Crystal	Space group	System	Theory	Remark	Result	measured
CsTlCd$_2$Cl$_6$	P2$_1$/m	no spin	r²SCAN	-	mass per unit volume 4.35 g/cm^3; cohesive energy 2.81 eV atom⁻¹	-
HfONH	Pnma	-	r2SCANh	-	calculated electronic band gap 4.21 eV	-
K$_2$Li$_2$Mg$_3$H$_{10}$	I4/mmm	-	GGA-PBEsol	-	mass per unit volume 1.52 g/cm^3	-
Ba2TbO3I	P4/nmm	-	HSE06	4f levels left out	calculated minimum direct band gap 4.56 eV	-
HfTaFe$_3$Co	R3m	-	r²SCAN	-	total magnetic moment per atom 1.16 μB per atom	-
magnesite (magnesium carbonate)	-	-	r²SCAN	-	high-frequency dielectric constant ε$_∞$ (r2SCAN) 2.66	-
VRhPd$_2$	P4/mmm	-	r²SCAN	-	largest site-resolved magnetic moment 1.38 Bohr magnetons; magnetic polarization J 0.00 T; magnitude of the spin polarisation P at the Fermi energy 0.0 %	-
FeInF$_6$	Imma	-	r2SCAN+U	-	total magnetic moment per atom 0.00 μB per atom	-
LuScFe$_3$Co	R$\bar{3}$m	-	r²SCAN	-	total magnetic moment per atom 1.15 μB per atom	-
AgLuAu$_2$F$_6$	P$\bar{1}$	-	r²SCAN	-	ΔE$_f$ -2.15 eV atom⁻¹	-
CsSbTe$_3$	P2$_1$/c	-	r2SCAN+rVV10	the crystal is unstable	energy released on O$_2$ uptake 5.04 eV per molecule	-
Cs$_3$Y$_2$PdSb$_3$	Pmmn	-	r2SCAN+rVV10	-	mean atomic volume 37.0 Å³ per atom	-
NaSnN	P6$_3$mc	-	r2SCAN+rVV10	-	total magnetic moment per atom 0.00 μB per atom	-
chalcopyrite AgAlS2	I-42d	-	r2SCAN+rVV10	-	calculated electronic band gap 2.50 eV	band gap 3.13 eV (single crystal, room-temperature gap)
LiLa$_2$SbO$_6$	P2$_1$/c	-	PET-MAD corrected by r2SCAN	-	linear thermal expansivity α averaged over 300–1200 K in molecular dynamics with a DFT-corrected ML force field 14.0 ppm/°C; abs(mean α$_L$) over 300–1200 K 14.0 ppm/°C; highest minus lowest linear CTE along the crystallographic axes (300 to 1200 K, molecular dynamics with a DFT-corrected force field) 8.1 ppm/°C	-
LiRa2OsO6	Fm-3m	-	r²SCAN	-	total magnetic moment per atom 0.10 μB per atom	-
RbMn$_2$ScTe$_4$	Cmme	-	a study of an altermagnet's splitting in HSE06 (with r2SCAN+rVV10's k-mesh correction)	-	average altermagnetic spin splitting (HSE06) 0.109 eV	-
KSbS2	Pna21	-	HSE06+D3	-	ΔE$_f$ -0.81 eV atom⁻¹	-
Pd$_6$Ga$_2$Si	P$\bar{6}$2m	-	GGA-PBE	-	mass per unit volume 9.91 g/cm^3; formation energy ΔE$_{cp}$ relative to the most competing phases 2 meV atom⁻¹; cohesive energy 4.21 eV atom⁻¹; density of states at the Fermi level 0.38 per eV per atom	-
ZrPtSi	Pnma	-	r²SCAN	-	shear elastic modulus 108.5 GPa	-
La$_3$Pt$_3$As$_2$P	P$\bar{3}$m1	-	r²SCAN	-	total magnetic moment per atom 0.00 μB per atom	-
Li3MnIrO5	C2/m	-	r²SCAN	-	ΔE$_f$ -1.81 eV atom⁻¹	-
Li$_3$BaMg$_2$Sb$_3$	P$\bar{4}$m2	-	HSEsol	-	calculated electronic band gap 0.69 eV	-
RbFeO2	Ima2	-	r2SCAN linear response	-	spin-wave bandwidth (linear response) 185 meV; θ$_{CW}$ (linear response) -1518 K; spin-wave velocity (linear response) 59.6 km s⁻¹	-
TlSbTe$_2$ (thallium antimony ditelluride)	R$\bar{3}$m	-	rev-vdW-DF2	-	mean atomic volume 33.8 Å³ per atom	volume 32.93 Å³/atom (diffraction)
Ce$_4$NiPbSb$_3$	Immm	-	r²SCAN	-	mass per unit volume 7.15 g/cm^3; formation energy ΔE$_{cp}$ relative to the most competing phases 61 meV atom⁻¹; cohesive energy 4.50 eV atom⁻¹; density of states at the Fermi level 0.83 per eV per atom	-
ZnGdI5	C2/c	-	r²SCAN	-	calculated electronic band gap 2.36 eV	-
Gd2AlGe2	C2/c	-	r²SCAN	-	total magnetic moment per atom 2.97 μB per atom	-
MgCoSi	P4122	no spin	r²SCAN	-	calculated electronic band gap 0.00 eV	-
(CNCl)$_2$(C$_2$Cl$_4$)	P$\bar{1}$	-	r2SCAN+rVV10	-	mass per unit volume 1.79 g/cm^3; formation energy ΔE$_{cp}$ relative to the most competing phases 310 meV atom⁻¹; cohesive energy 3.92 eV atom⁻¹	-
Pd5TlAl2	P4/mmm	-	r²SCAN	-	bulk modulus 148 GPa	-
MnNiRhSn	F$\bar{4}$3m	-	r²SCAN	-	mass per unit volume 9.50 g/cm^3; formation energy ΔE$_{cp}$ relative to the most competing phases 51 meV atom⁻¹; cohesive energy 4.52 eV atom⁻¹; density of states at the Fermi level 0.83 per eV per atom	-